DFT results

According to DFT-r2SCAN, ZrSnS$_4$ (zirconium tin sulfide) in Cmmm has a density of states within about 0.2 eV of the Fermi level of 0.040 states/eV per atom.
According to DFT-PBE, MgCu$_2$TiO$_4$ (magnesium copper titanium oxide) in C2/m (+3% equibiaxial strain in (100), other strain components zero) has a mean electron effective mass of 1.03 electron masses.
At the DFT-PBEsol level, a sheet of ZrPtSe3Te (remark: doubtful) shows a work function of 4.55 eV.
At the DFT-HSE06 level, a two-dimensional structure of TiHf$_2$S$_6$ (titanium hafnium sulfide) shows an ionization potential of 6.62 eV.
As measured, unstrained Sb2SeTe2 (R-3m) has a volume of 30.32 Å³/atom (302 K, diffraction). According to rev-vdW-DF2, tetradymite-type Sb$_2$SeTe$_2$ in R-3m ((0001) in-plane biaxial strain of +1.6%) has a volume of 32.1 Å³ per atom.
In the lab, Fe (Fm-3m) shows a Young's modulus of 120 GPa (austenite (fcc), 1185 K, dynamic technique) and a C11 of 154 GPa (γ (fcc), single crystal, 1428 K, adiabatic, approximate). In the lab, Fe (α, Im-3m) shows a shear modulus of 82 GPa (293 K). According to DFT-PBE, gamma-Fe (remark: not the ground state) has a density of states within about 0.2 eV of the Fermi level of 1.484 states/eV per atom, a mean Fermi velocity of 3.757 10⁵ m/s, a spin polarisation near the Fermi level of 12.65 %, a shear modulus (Hill average) of 140.6 GPa, a Young's modulus (Hill average) of 346.2 GPa and an elastic constant C11 of 340.8 GPa.
According to DFT-PBE, Ge1 Mg2 O6 Zr1 in R3 has a volume of 10.9 Å³ per atom.
According to EAM (force field), the W-Mo-Pt compound WMo$_2$Pt$_6$ in C2/m (-0.8% strain applied along the [001] axis) has an energy relative to the unstrained cell of 0.403 meV/atom and a uniaxial stress, positive in tension of -1.154 GPa.
According to DFT-PBEsol, the Ti-Ru compound Ti$_3$Ru$_5$ in Im-3m (lattice parameters set to Ti$_3$Fe$_5$ values) has a net magnetic moment of 0.09 μB per atom.
According to DFT-PBE, Cu2 H2 O1 S1 in Pm ((001) in-plane biaxial strain of -1.6%) has a lattice constant a of 4.225 Å, a lattice constant b of 3.699 Å, a lattice constant c of 4.523 Å, a density of 4.162 g/cm³, a mean distance to the nearest neighbour of 1.485 Å and a shortest distance from Cu to its first shell of neighbours of 2.000 Å.
At the DFT-PBE level, Li$_2$MnFeO$_4$ (lithium manganese iron oxide) in I-4m2 (-1% strain applied along the [110] axis) shows a volume of 8.9 Å³ per atom.
At the revTPSS level, Pt4Ni4Ge3Si5 in Pm shows a theoretical band gap of 0.00 eV.
According to DFT-r2SCAN, W3Mo5N8 in Cm (-2% biaxial strain in the (001) plane) has a density of states within about 0.4 eV of the Fermi level of 0.377 states/eV per atom, an energy relative to the unstrained cell of 15.24 meV/atom and a mean in-plane stress, positive in tension of -11.61 GPa.
In experiments on NiSe (P63/mmc), the volume is 15.55 Å³/atom (diffraction). According to rev-vdW-DF2, NiSe in P63mc has a volume of 18.6 Å³ per atom.
At the DFT-r2SCAN level, NiWMo2 in Cmm2 (-0.8% uniaxial strain along [100]) shows a theoretical band gap of 0.00 eV.
At the DFT-r2SCAN level, IrCo2NiAl4 in Pmm2 shows a density of states within about 0.2 eV of the Fermi level of 0.264 states/eV per atom, a spin polarisation near the Fermi level of 40.46 % and a largest spin moment on one atom of 0.878 μB.
As measured, unstrained MgBr2 (P-3m1) has a band gap of 8.2 eV. According to HSE06@PBE, MgBr$_2$ (magnesium bromide) in Cmcm (lattice parameters set to MgCl$_2$ values) has a theoretical band gap of 4.12 eV.
According to DFT (LDA), Ba1 Hf1 O6 Sr1 Ti1 in F-43m has a theoretical smallest direct gap of 2.449 eV.
At the DFT-PBEsol level, RbAgS (rubidium silver sulfide) in P4/nmm (remark: without LO-TO splitting) shows a highest zone-center phonon frequency of 221 cm⁻¹.
At the PET-OMAD-S (machine-learned potential) level, the Y-Ag-Sn compound YAgSn in P-62m shows a bulk modulus of 76 GPa.
At the PBE0@PBE level, TaNbO5 in Pmm2 (+3.6% shear strain between [010] and [100]) shows a theoretical band gap of 4.57 eV.
According to DFT-PBE, HfZrTi$_2$O$_8$ (hafnium zirconium titanium oxide) in Pm (+2% equibiaxial strain in (001), other strain components zero) has an energy relative to the unstrained cell of 12.18 meV/atom and a mean in-plane stress, positive in tension of 8.100 GPa.
According to PBE+U, Eu2Ag2Cd in P4/mbm has a lattice constant a of 8.144 Å and a lattice constant c of 4.353 Å.
According to DFT-PBEsol, the Mo-Ag compound MoAg in Cmme has a density of states within about 0.2 eV of the Fermi level of 0.606 states/eV per atom, a mean Fermi velocity of 5.638 10⁵ m/s, a Drude plasma energy (mean over directions) of 6.255 eV and a resistivity times mean free path, ρλ (mean over directions) of 8.609 10⁻¹⁶ Ω m².